Computed values

(110) zinc-blende cadmium telluride surface, 13.9 Å thin film; HSE; ionisation energy: 5.72 eV; vs observed: ionisation energy = 5.78 eV ((110) face)
(11-20) rhombohedral GaAlAsSb surface (space group R3m), 6.3 Å thin film; r²SCAN; ionisation energy: 5.07 eV
(11-20) trigonal BaAg2S2 surface (space group P-3m1), 6.5 Å thin film; GGA-PBE; ionisation energy: 3.95 eV
ordered GaTe0.5S0.5, ultrathin sheet; LDA; ionisation energy: 5.73 eV
Sb2Te2Se, ultrathin sheet; HSE06@PBE (remark: doubtful); ionisation energy: 5.21 eV
monoclinic Sb2SSeTe (space group Pm), ultrathin sheet, N = 3 layers; PBEsol+D3(BJ) (remark: doubtful); ionisation energy: 4.49 eV
(001) rock-salt lithium bromide surface (space group Fm-3m), 10.8 Å thin film; SCAN; ionisation energy: 6.94 eV
(11-20) ferroelectric lithium niobate surface (space group R3c), 10.1 Å thin film; LDA; ionisation energy: 7.29 eV